formula & space group & system & method & remark & calculated VBM–CBM gap [eV] & experiment \\
\hline
InAlN2 & R-3m & - & PBE0@PBE & - & 3.67 & Al0.5In0.5N (alloy, wurtzite, P63mc): optical gap = 2.56 eV (film, sputtered on sapphire, degenerate n-type 10^20-10^21 cm-3, Burstein-Moss shifted) \\
MgZn2S2Te & P3m1 & in the CdZn2S2Te lattice & DFT (PBEsol) & - & 0.40 & - \\
CaCN2 & R-3m & biaxially strained by +0.8% in the (0001) plane & DFT (PBE) & - & 3.58 & - \\
Ag3In & P-3m1 & - & DFT (PBEsol) & - & 0.00 & - \\
rock-salt BaSe & Fm-3m & +1.5% biaxial strain in the (001) plane, other dimensions held & DFT (PBE) & - & 1.98 & unstrained BaSe (Fm-3m): band gap = 3.7 eV \\
B3 AlAs & - & +1.6% uniaxial deformation along [001], cell otherwise fixed & HSE06@PBE & - & 2.07 & unstrained AlAs (zinc blende, F-43m): band gap = 2.15 eV (300 K, indirect) \\
Hf2TiN3 & P-3m1 & in the Hf2ZrN3 lattice & DFT-LDA & - & 0.00 & - \\
rhombohedral KNbO3 & R3m & at 6 GPa & WC & - & 1.93 & - \\
rock salt ZnO & Fm-3m & - & DFT-LDA & - & 1.37 & ZnO (P63mc): band gap = 3.4 eV (298 K) \\
cubic BaF2 & Fm-3m & - & GW (G0W0@PBE) & - & 9.64 & band gap = 10.59 eV (fluorite, low temperature) \\
Bi2O2Se & I4/mmm & - & GW (G0W0@PBE) & - & 1.11 & - \\
β-Li3Sb & - & -2.25% [111] uniaxial strain & r2SCAN meta-GGA & - & 1.07 & unstrained Li3Sb (β, Fm-3m): band gap = 1.25 eV \\
ZrPtGe & F-43m & - & HSE06@PBE & - & 1.44 & - \\
cubic BAs & F-43m & biaxially strained by -1.6% in the (111) plane & optB88-vdW & - & 1.26 & unstrained BAs (cubic (zinc blende), F-43m): band gap = 1.82 eV (single crystal, 300 K, UV-visible absorption) \\
C & Fd-3m & 6 GPa & r2SCAN meta-GGA & - & 4.36 & C (diamond, Fd-3m) at ambient pressure: band gap = 5.45 eV \\
cubic Rb2GeF6 & Fm-3m & - & GW (G0W0@PBE) & - & 10.67 & - \\
CuRh & P-3m1 & in the RuRh lattice & DFT (PBEsol) & - & 0.00 & - \\
zinc blende BeS & F-43m & +2.4% uniaxial deformation along [111], cell otherwise fixed & DFT-LDA & - & 2.83 & unstrained BeS (F-43m): band gap = 5.5 eV \\
In2BAs3 & I-4m2 & in the Ga2BAs3 lattice & DFT (PBEsol) & - & 0.00 & - \\
MgZnO2 & P4/mmm & - & HSE06@PBE & - & 3.48 & Mg0.5Zn0.5O (alloy): band gap = 4.5 eV (film, metastable solid solution) \\
MgZnTe2 & P-4m2 & biaxially strained by -1.5% in the (001) plane & HSE06 hybrid DFT & - & 2.53 & - \\
zinc-blende InP & F-43m & - & GW (G0W0@LDA) & - & 1.24 & band gap = 1.29 eV (298 K) \\
NaBr & Cmcm & - & r2SCAN+D4 & - & 4.49 & NaBr (NaCl structure, Fm-3m): band gap = 7.5 eV \\
MoRu2Al & P4/mmm & - & DFT (PBE) & - & 0.00 & - \\
Janus SnSSe & P3m1 & +3% biaxial strain in the (0001) plane, other dimensions held & GW (G0W0@PBE) & - & 1.17 & SnSSe (alloy, P-3m1): band gap = 1.59 eV (nanostructure, diffuse reflectance) \\
zinc blende HgTe & - & 4 GPa & PBEsol0 & - & 0.36 & HgTe (F-43m) at ambient pressure: band gap = 0.0 eV (300 K) \\
fluorite CdF2 & - & -3% [001] uniaxial strain & GW (G0W0@PBE) & - & 5.47 & unstrained CdF2 (cubic fluorite, Fm-3m): band gap = 8.0 eV \\
CaCdC2O6 & R-3 & - & r2SCAN meta-GGA & - & 4.28 & - \\
SnSi3 & P3m1 & on the lattice of GeSi3 & SCAN & - & 0.00 & - \\
marcasite-type FeSe2 & - & - & HSEsol & - & 1.47 & band gap = 0.9 eV \\
tiemannite (HgSe) & - & 6 GPa & PBE0 & doubtful: the k-mesh, or the interpolation on it, may be too coarse & 0.55 & HgSe (F-43m) at ambient pressure: band gap = 0.0 eV (zero-gap material) \\
2H-SiC & P63mc & +1.2% uniaxial strain along [0001] & revPBE & - & 2.28 & unstrained SiC (2H, P63mc): band gap = 3.3 eV \\